1. triclinic In₂AlGaS₄ (P1, #1): DFT-HSE06 heat of formation -0.77 eV/atom
2. BaMnNiSbAs (C2221): vdW-DF-cx (remark: doubtful: it includes the strain energy of another functional's geometry) heat of formation -0.53 eV/atom
3. tetragonal MgHgSn₂P₄ (I4̄, #82): MACE-MPA-0 (machine-learned potential) heat of formation -0.14 eV/atom
4. hexagonal CuAl₆Ge₂ (P6̄2m, #189): DFT-HSE06 (remark: doubtful: it includes the strain energy of another functional's geometry) heat of formation 0.04 eV/atom
5. hexagonal SrPdO₃ (P6₃mc, #186): DFT (LDA) (remark: doubtful: it includes the strain energy of another functional's geometry) heat of formation -1.80 eV/atom
6. BeZn4S2Se3 (R3m): SG4 heat of formation -0.66 eV/atom
7. monoclinic NbMoSi₄ (C2/m, #12): DFT-HSE06 heat of formation -0.51 eV/atom
8. rhombohedral InGa₃Al₃N₇ (R3m, #160): DFT (LDA) (remark: doubtful: it includes the strain energy of another functional's geometry) heat of formation -1.07 eV/atom
9. SrZnCl4 (I41/a): SOGGA heat of formation -1.82 eV/atom
10. InGaAl2Sb4 (Cm): AM05 (remark: doubtful: it includes the strain energy of another functional's geometry) heat of formation -0.09 eV/atom
11. trigonal Mg₃RhCu₂ (P3̄m1, #164): DFT-PBEsol heat of formation -0.19 eV/atom
12. orthorhombic Ta₃W₄Ru (Pmm2, #25): WC (remark: doubtful: it includes the strain energy of another functional's geometry) heat of formation 0.08 eV/atom
13. tetragonal HfRu₂Cd (P4/mmm, #123): DFT-PBEsol heat of formation -0.15 eV/atom
14. tetragonal TlInTeS₄ (I4̄, #82): DFT-PBEsol heat of formation -0.23 eV/atom
15. Zn2Ge2PAs3 (C2): r2SCAN+D3(BJ) heat of formation -0.23 eV/atom
16. cubic Li₆NO₅I (F4̄3m, #216): DFT (LDA) heat of formation -1.65 eV/atom
17. tetragonal NaHg₂GaS₄ (I4̄2m, #121): MS1 heat of formation -0.58 eV/atom
18. PtIr2Cu (P4/mmm): DFT-HSE06 heat of formation 0.22 eV/atom
19. monoclinic Ti₂HgBr₄ (C2/m, #12): DFT-r2SCAN heat of formation -1.20 eV/atom
20. tetragonal HfRuCoP₂ (I4̄m2, #119): r2SCAN+rVV10 heat of formation -0.80 eV/atom
21. cubic MgPtPdAl (F4̄3m, #216): DFT-HSE06 heat of formation -1.05 eV/atom
22. hexagonal YRh₂Zn₃ (P6/mmm, #191): BLYP heat of formation -0.71 eV/atom
23. tetragonal Ni₂CuAl (P4/mmm, #123): DFT (LDA) heat of formation -0.44 eV/atom [observed: Ni2CuAl (alloy, Pm-3m): formation enthalpy = -155.6 kJ/mol (high-temperature direct reaction calorimetry)]
24. tetragonal LaCuGe₃ (I4mm, #107): BEEF-vdW heat of formation -0.40 eV/atom